First-principles data

We ran PET-MAD-S 1.6+D3(BJ) (machine-learned potential) on Al2Se5 (C2/m) (remark: without LO-TO splitting) and found that its highest Γ-point phonon frequency is 464 cm-1.

We ran PET-MAD-S 1.6+D3(BJ) (machine-learned potential) on C$_8$H$_{12}$ (C2/c, #15) (at 4 GPa) (remark: without LO-TO splitting) and found that its highest Γ-point phonon frequency is 3260 cm-1.

We ran DFT (LDA) on Sr$_2$PdPt$_5$Al$_4$ intermetallic (Cmmm, #65) and found that its formation enthalpy is -1.0 eV atom⁻¹.

We ran PBEsol+D3 on LiGaGeO$_4$ (I$\bar{4}$, #82) and found that its volume is 13 Å³/atom. In the lab, LiGaGeO4 (R-3) shows a volume of 12.41 Å³/atom (diffraction).

When La6AgAuO12 (C2/m) is calculated with DFT-PBEsol, the volume is 15 Å³/atom.

When C$_4$H$_4$I$_2$CdN$_2$ (C2/c, #15) is calculated with r2SCAN+D3(BJ), the directionally averaged hole effective mass (harmonic mean) is 0.674 m₀, the polycrystalline shear modulus in the Voigt-Reuss-Hill approximation is 7.58 GPa, the Hill-averaged Young's modulus is 19.53 GPa and the Voigt-Reuss-Hill Poisson ratio ν$_{VRH}$ is 0.288.

We ran DFT-PBEsol on ordered In$_{0.375}$Ga$_{0.125}$Al$_{0.5}$Sb$_{0.125}$As$_{0.875}$ (Pm, #6) (+2.4% biaxial strain in the (100) plane) (remark: doubtful: the gap is so narrow that the bands may be crossed or inverted) and found that its calculated bandgap is 0.1 eV.

We ran r2SCAN+SOC on CuSnBi intermetallic (I4mm, #107) (remark: doubtful) and found that its average Fermi velocity is 9.029 10⁵ m/s.

When LiAgGa$_2$Sn$_2$Se$_8$ (Imm2, #44) (on the lattice of LiAgAl2Sn2Se8) is calculated with AM05, the calculated bandgap is 0.2 eV.

When Ba2Fe2OSe2Cl2 (I4/mmm) is calculated with DFT (r2SCAN), the density is 5.211 g cm⁻³, the mean NN distance is 2.686 angstrom, the a is 4.375 angstrom, the unit cell dimension c is 21.02 angstrom and the average distance from the Cl site to its 8 nearest neighbors is 3.055 angstrom.

We ran MEAM (force field) on Fe$_2$Mn intermetallic (C2/m, #12) and found that its polycrystalline shear modulus in the Voigt-Reuss-Hill approximation is 43.37 GPa, its Hill-averaged Young's modulus is 118.5 GPa, its Voigt-Reuss-Hill Poisson ratio ν$_{VRH}$ is 0.366, its aggregate compressional wave velocity V$_P$ is 5.170 km s⁻¹, its aggregate shear-wave velocity V$_S$ is 2.376 km s⁻¹ and its Debye temperature from elastic constants is 348.1 K.

We ran DFT (r2SCAN) on Ti4C5 (I4/m) and found that its density is 4.135 g cm⁻³, its mean NN distance is 2.111 angstrom, its a is 6.915 angstrom, its unit cell dimension c is 4.225 angstrom and its first-shell ⟨d⟩ at the C site is 2.145 angstrom.